DFT results

Ag4TeSe2S3 (space group C2/m); r2SCAN meta-GGA; mass density 6.640 g/cm^3; average nearest-neighbour interatomic distance 2.661 angstrom; a 12.27 angstrom; length of lattice vector b 5.393 angstrom; lattice parameter c 8.681 angstrom; conventional unit cell angle β 134.9 °
Hf2Zr2PtAu3 (space group I4mm); r2SCAN meta-GGA; mass density 14.22 g/cm^3; average nearest-neighbour interatomic distance 2.820 angstrom; a 4.961 angstrom; lattice parameter c 12.58 angstrom; mean separation ⟨d⟩ between gold and its 14 closest neighbors 3.112 angstrom; mean separation ⟨d⟩ between platinum and its 14 closest neighbors 3.107 angstrom
Mn4Al4Si3Ge (space group I4mm); GGA-PBEsol; mass density 4.851 g/cm^3; average nearest-neighbour interatomic distance 2.441 angstrom; a 5.382 angstrom; lattice parameter c 11.46 angstrom; mean separation ⟨d⟩ between germanium and its 9 closest neighbors 2.571 angstrom; mean separation ⟨d⟩ between silicon and its 9 closest neighbors 2.549 angstrom
BaSrCd3Hg (space group R3m); r2SCAN meta-GGA; mass density 7.285 g/cm^3; average nearest-neighbour interatomic distance 3.285 angstrom; a 6.194 angstrom; lattice parameter c 15.70 angstrom; mean separation ⟨d⟩ between mercury and its 6 closest neighbors 3.169 angstrom; mean separation ⟨d⟩ between cadmium and its 6 closest neighbors 3.121 angstrom
Mn2Co4SnPb (space group P4/mmm); GGA-PBEsol; mass density 10.57 g/cm^3; average nearest-neighbour interatomic distance 2.566 angstrom; mean separation ⟨d⟩ between tin and its 8 closest neighbors 2.554 angstrom; mean separation ⟨d⟩ between lead and its 8 closest neighbors 2.602 angstrom
Po2S3O (space group Pn-3m); r2SCAN meta-GGA; mass density 6.686 g/cm^3; average nearest-neighbour interatomic distance 2.775 angstrom; a 6.410 angstrom; mean separation ⟨d⟩ between oxygen and its 4 closest neighbors 2.775 angstrom; mean separation ⟨d⟩ between sulfur and its 4 closest neighbors 2.775 angstrom
Ti3TaNb2Ge4 (space group Amm2); r2SCAN meta-GGA; mass density 8.175 g/cm^3; average nearest-neighbour interatomic distance 2.578 angstrom; a 3.511 angstrom; length of lattice vector b 9.595 angstrom; lattice parameter c 9.657 angstrom; mean separation ⟨d⟩ between tantalum and its 4 closest neighbors 2.687 angstrom
Zr6Ni2Li3CuAl6 (space group P-6); r2SCAN meta-GGA; mass density 5.017 g/cm^3; average nearest-neighbour interatomic distance 2.581 angstrom; a 6.559 angstrom; lattice parameter c 8.094 angstrom; mean separation ⟨d⟩ between copper and its 9 closest neighbors 2.713 angstrom; mean separation ⟨d⟩ between lithium and its 9 closest neighbors 2.761 angstrom
Ba6SrCa5Mg4 (space group C2/m); r2SCAN meta-GGA; mass density 2.733 g/cm^3; average nearest-neighbour interatomic distance 3.702 angstrom; a 8.319 angstrom; length of lattice vector b 21.23 angstrom; lattice parameter c 8.318 angstrom; conventional unit cell angle β 90.17 °
MgAlInSnO6 (space group R3); r2SCAN meta-GGA; mass density 5.785 g/cm^3; average nearest-neighbour interatomic distance 1.977 angstrom; a 5.182 angstrom; lattice parameter c 14.10 angstrom; mean separation ⟨d⟩ between indium and its 6 closest neighbors 2.194 angstrom; mean separation ⟨d⟩ between aluminum and its 6 closest neighbors 1.946 angstrom
CrMoB2 (space group Amm2); r2SCAN meta-GGA; mass density 7.537 g/cm^3; average nearest-neighbour interatomic distance 2.022 angstrom; mean separation ⟨d⟩ between chromium and its 7 closest neighbors 2.259 angstrom; mean separation ⟨d⟩ between molybdenum and its 7 closest neighbors 2.292 angstrom
CuAgCdGeSTe3 (space group P1); HSE06 hybrid DFT; mass density 5.711 g/cm^3; average nearest-neighbour interatomic distance 2.480 angstrom; mean separation ⟨d⟩ between copper and its 4 closest neighbors 2.532 angstrom; mean separation ⟨d⟩ between silver and its 4 closest neighbors 2.722 angstrom
Ba6Zn2HgIn3 (space group Immm); GGA-PBEsol; mass density 5.979 g/cm^3; average nearest-neighbour interatomic distance 3.546 angstrom; a 5.804 angstrom; length of lattice vector b 8.240 angstrom; lattice parameter c 17.42 angstrom; mean separation ⟨d⟩ between zinc and its 8 closest neighbors 3.552 angstrom
Ru4Pd2Ni2Si7Ge (space group Cm); r2SCAN meta-GGA; mass density 7.676 g/cm^3; average nearest-neighbour interatomic distance 2.386 angstrom; a 11.13 angstrom; length of lattice vector b 6.149 angstrom; lattice parameter c 8.441 angstrom; conventional unit cell angle β 131.2 °
CaZnCdTeO6 (space group R3); GGA-PBEsol; mass density 5.877 g/cm^3; average nearest-neighbour interatomic distance 2.012 angstrom; a 5.521 angstrom; lattice parameter c 14.17 angstrom; mean separation ⟨d⟩ between zinc and its 3 closest neighbors 2.077 angstrom; mean separation ⟨d⟩ between cadmium and its 3 closest neighbors 2.152 angstrom
Bi2S3 (space group P31c); GGA-PBEsol; mass density 6.899 g/cm^3; average nearest-neighbour interatomic distance 2.593 angstrom; a 9.032 angstrom; lattice parameter c 7.006 angstrom; mean separation ⟨d⟩ between sulfur and its 3 closest neighbors 2.748 angstrom [measured: Bi2S3 (bismuthinite, Pnma): density = 6.78 g/cm³ (natural mineral)]
Rh3NiPt3 (space group Cmcm); GGA-PBEsol; mass density 16.39 g/cm^3; average nearest-neighbour interatomic distance 2.653 angstrom; a 3.804 angstrom; length of lattice vector b 26.69 angstrom; lattice parameter c 3.802 angstrom; mean separation ⟨d⟩ between nickel and its 12 closest neighbors 2.686 angstrom
Pd3PtCu4 (space group Im-3m); r2SCAN meta-GGA; mass density 12.03 g/cm^3; average nearest-neighbour interatomic distance 2.583 angstrom; a 5.965 angstrom; mean separation ⟨d⟩ between palladium and its 8 closest neighbors 2.583 angstrom; mean separation ⟨d⟩ between platinum and its 8 closest neighbors 2.583 angstrom
In3P2Sb (space group Pmm2); r2SCAN meta-GGA; mass density 5.104 g/cm^3; average nearest-neighbour interatomic distance 2.611 angstrom; a 4.326 angstrom; length of lattice vector b 13.00 angstrom; lattice parameter c 6.109 angstrom; mean separation ⟨d⟩ between antimony and its 4 closest neighbors 2.779 angstrom
CdHg3Mg4S2Se6 (space group Cm); HSE06 hybrid DFT; mass density 5.197 g/cm^3; average nearest-neighbour interatomic distance 2.564 angstrom; a 28.50 angstrom; length of lattice vector b 4.253 angstrom; lattice parameter c 7.365 angstrom; conventional unit cell angle β 105.0 °
Ba2SrMnSO5 (space group I4mm); GGA-PBEsol; mass density 5.043 g/cm^3; average nearest-neighbour interatomic distance 2.122 angstrom; a 5.951 angstrom; lattice parameter c 9.841 angstrom; mean nearest-neighbour distance of O 1.807 angstrom; mean nearest-neighbour distance of S 2.652 angstrom
Ni3AlZn2Ga (space group C2/m); r2SCAN meta-GGA; mass density 7.363 g/cm^3; average nearest-neighbour interatomic distance 2.447 angstrom; a 5.650 angstrom; length of lattice vector b 7.993 angstrom; lattice parameter c 4.913 angstrom; conventional unit cell angle β 124.9 °
Zr2TiS4Se2 (space group Cm); HSE06+D3; mass density 4.161 g/cm^3; average nearest-neighbour interatomic distance 2.504 angstrom; a 18.76 angstrom; length of lattice vector b 3.614 angstrom; lattice parameter c 6.079 angstrom; conventional unit cell angle β 90.30 °
Mo8Rh4AlNi3 (space group I4/mmm); r2SCAN meta-GGA; mass density 10.24 g/cm^3; average nearest-neighbour interatomic distance 2.672 angstrom; a 5.400 angstrom; lattice parameter c 15.37 angstrom; mean separation ⟨d⟩ between aluminum and its 12 closest neighbors 2.698 angstrom; mean separation ⟨d⟩ between nickel and its 12 closest neighbors 2.680 angstrom
RbCdSbBr3Cl3 (space group P1); r2SCAN meta-GGA; mass density 3.499 g/cm^3; average nearest-neighbour interatomic distance 2.759 angstrom; a 7.023 angstrom; length of lattice vector b 7.063 angstrom; lattice parameter c 7.320 angstrom; mean separation ⟨d⟩ between chlorine and its 2 closest neighbors 2.662 angstrom
Fe2Ru3Co4Ni (space group Pm); GGA-PBEsol; mass density 10.34 g/cm^3; average nearest-neighbour interatomic distance 2.408 angstrom; a 6.514 angstrom; length of lattice vector b 2.630 angstrom; lattice parameter c 6.653 angstrom; conventional unit cell angle β 92.25 °
VCrRu10 (space group P1); r2SCAN meta-GGA; mass density 11.53 g/cm^3; average nearest-neighbour interatomic distance 2.610 angstrom; a 5.029 angstrom; length of lattice vector b 5.397 angstrom; lattice parameter c 6.865 angstrom; mean separation ⟨d⟩ between chromium and its 12 closest neighbors 2.650 angstrom
ordered Ag2Al0.5Ga0.5 (space group P321); r2SCAN meta-GGA; mass density 8.807 g/cm^3; average nearest-neighbour interatomic distance 2.754 angstrom; mean separation ⟨d⟩ between aluminum and its 11 closest neighbors 2.804 angstrom; mean separation ⟨d⟩ between gallium and its 11 closest neighbors 2.817 angstrom
chalcopyrite AgAlSe2; HSE06 hybrid DFT; mass density 4.917 g/cm^3; average nearest-neighbour interatomic distance 2.465 angstrom; a 6.005 angstrom; lattice parameter c 10.97 angstrom; mean separation ⟨d⟩ between selenium and its 4 closest neighbors 2.534 angstrom [measured: density = 5.07 g/cm³ (chalcopyrite, X-ray), a = 5.968 Å]
LuScMn2Ru2Si4 (space group C222); r2SCAN meta-GGA; mass density 6.878 g/cm^3; average nearest-neighbour interatomic distance 2.500 angstrom; a 5.525 angstrom; length of lattice vector b 10.19 angstrom; lattice parameter c 5.525 angstrom; mean separation ⟨d⟩ between scandium and its 16 closest neighbors 3.107 angstrom
W2PdPt5 (space group C222); r2SCAN meta-GGA; mass density 19.82 g/cm^3; average nearest-neighbour interatomic distance 2.743 angstrom; a 5.491 angstrom; length of lattice vector b 8.052 angstrom; lattice parameter c 5.495 angstrom; mean separation ⟨d⟩ between palladium and its 12 closest neighbors 2.779 angstrom
MgZn3Cd2S2Se4 (space group Cm); HSE06 hybrid DFT; mass density 4.699 g/cm^3; average nearest-neighbour interatomic distance 2.459 angstrom; a 21.40 angstrom; length of lattice vector b 4.073 angstrom; lattice parameter c 6.691 angstrom; conventional unit cell angle β 90.11 °